First-principles data

Compound; Space group; Case; Method; Remark; Result; experiment
AgCsF₃; I4/mcm; (001) in-plane biaxial strain of +2.4%; r²SCAN; -; "lattice parameter a 6.486 Å; c lattice constant 8.572 Å; mass per unit volume 5.485 g cm⁻³; ⟨dNN⟩ 2.311 Å; min. Cs–1NN distance 3.145 Å; longest Cs bond length in the first coordination shell 3.243 Å"; unstrained AgCsF3 (I4/mcm): a = 6.489, c = 8.52 Å (diffraction)
As₂F₁₂KRb; P1̄; -; r²SCAN; doubtful: it includes the strain energy of another functional's geometry; heat of formation -2.65 eV per atom; -